Relaxed structures from a DFT study of InAs (F-43m) with Sn on 6.25% of the As sites (1.1×10²¹ cm⁻³); periodic array of neutral dopants, at the undoped r2SCAN+rVV10 lattice

They can include metastable forms, forms that only their symmetry keeps from distorting, and reference structures, such as a clean host or a free molecule. Many lattices were held, and may come from another functional.

A doped cell (In16SnAs15), relaxed in r2SCAN on the undoped crystal's lattice:
{"group": "I-43m", "cell": {"a": 12.165}, "sites": [["As", "6b", 0, 0, 0.5], ["As", "24g", 0.0006, 0.2521, 0.7479], ["In", "8c", 0.1295, 0.1295, 0.8705], ["In", "24g", 0.1237, 0.1237, 0.3742], ["Sn", "2a", 0, 0, 0]]}
